DFT results

## SrScSi₄N₇ (P6₃mc)
r2SCAN results
atomic volume: 11.1 Å^3/atom

## Fr5NbS4Cl2 (Amm2)
r²SCAN+rVV10 results
atomic volume: 41.3 Å^3/atom

## Hf3ZrAu2 (P4mm)
r2SCAN results
atomic volume: 20.5 Å^3/atom

## LaPdPt (Cmcm)
r2SCAN results
atomic volume: 21.0 Å^3/atom

## Y₂Cu₄GeSi₃ (P-4m2)
r2SCAN results
atomic volume: 15.9 Å^3/atom

## Cr2NiIr9 (P4/mmm)
r2SCAN results
atomic volume: 13.7 Å^3/atom

## NH₄La(C₂O₄)₂ (P2₁/c)
r²SCAN+rVV10 results
atomic volume: 10.4 Å^3/atom

## MgPd₅In₄ (P4/mmm)
r2SCAN results
atomic volume: 17.1 Å^3/atom

## Sr₂CaInN (P4/mmm)
r²SCAN+rVV10 results
atomic volume: 27.3 Å^3/atom

## Bi4MgO8 (P-1)
r2SCAN results
atomic volume: 15.2 Å^3/atom

## Nd7VO4Se8 (Pbam)
r2SCAN results
atomic volume: 22.9 Å^3/atom
observed: volume = 22.28 Å³/atom (diffraction)

## Sn (I4/m)
r2SCAN results
atomic volume: 28.0 Å^3/atom
observed: Sn (I41/amd): volume = 27.06 Å³/atom (298 K, diffraction)

## YMgRhPd (F-43m)
r2SCAN results
atomic volume: 18.1 Å^3/atom

## Ca₈Mg₅Fe₂Si₁₆O₄₈ (C2)
r²SCAN+U results
atomic volume: 11.1 Å^3/atom

## Ni₃Pt (Pnma)
r2SCAN results
atomic volume: 12.0 Å^3/atom

## Ti8CoAu3 (P4/mmm)
r2SCAN results
atomic volume: 16.3 Å^3/atom